First-principles data

When alpha-GeTe is calculated with HSE06@PBE, the calculated bandgap is 0.65 eV. In the lab, GeTe (R3m) shows an optical gap of 0.5 eV.

We ran DFT-r2SCAN on cubic CdTiO3 and found that its calculated density is 6.056 g/cm3, its ⟨dNN⟩ is 2.085 Å, its a is 3.851 Å and its ⟨dNN⟩ (Ti site, 6-fold coordination) is 1.925 Å. In experiments on it, a = 3.75 Å (diffraction). In experiments on CdTiO3 (orthorhombic, Pnma), the density is 6.5 g/cm³ (298 K).

We ran PBE+D3(BJ) on hexagonal AlB7P8 (space group P-6m2, no. 187) and found that its a is 6.599 Å, its length of lattice vector c is 6.860 Å, its calculated density is 2.249 g/cm3 and its ⟨dNN⟩ is 1.884 Å.

We ran DFT-PBEsol on rhombohedral GaBAsSb (space group R3m, no. 160) and found that its calculated density is 5.913 g/cm3, its ⟨dNN⟩ is 2.251 Å, its a is 3.289 Å, its length of lattice vector c is 24.93 Å and its ⟨dNN⟩ (B site, 4-fold coordination) is 2.093 Å.

We ran DFT-PBEsol on orthorhombic GeSi15 (space group Amm2, no. 38) ((010) in-plane biaxial strain of +0.5%) and found that its volume per atom is 20.4 Å3/atom.

We ran WC on ilmenite-type MgSnO3 (space group R-3, no. 148) ((0001) in-plane biaxial strain of -1%) and found that its volume per atom is 11.5 Å3/atom.

When HfWO5 (space group Pm) is calculated with DFT-PBEsol, the ⟨dNN⟩ (Hf site, 5-fold coordination) is 2.040 Å.

We ran DFT-PBE on rhombohedral SrTi2HfO6 (space group R32, no. 155) (under 3 GPa pressure) and found that its D(E) averaged from about 0.2 eV below to about 0.2 eV above EF is 0.404 states/eV per atom, its degree of spin polarisation around EF is 47.33 % and its maximum site-projected spin moment is 0.449 μB.

When NbFe6Ge6 (space group P6/mmm) is calculated with DFT-PBE, the volume per atom is 13.7 Å3/atom. In the lab, NbFe6Ge6 (P6/mmm) shows a volume of 13.40 Å³/atom (diffraction).

We ran DFT (LDA) on orthorhombic ZrTiPb2 (space group Pmma, no. 51) (uniaxial strain ε = +1% along [100]) and found that its D(E) averaged from about 0.2 eV below to about 0.2 eV above EF is 0.540 states/eV per atom, its ΔE vs. the undeformed cell is 0.521 meV/atom and its stress along the uniaxial loading direction (positive for tension) is 0.715 GPa.

When orthorhombic BaAl2SnO6 (space group Imm2, no. 44) is calculated with DFT (LDA) (remark: doubtful: it includes the strain energy of another functional's geometry), the ΔHf is -2.83 eV atom⁻¹.

When Rb2KCrO3 (space group P21/c) is calculated with PBE+U, the ΔHf is -1.71 eV atom⁻¹.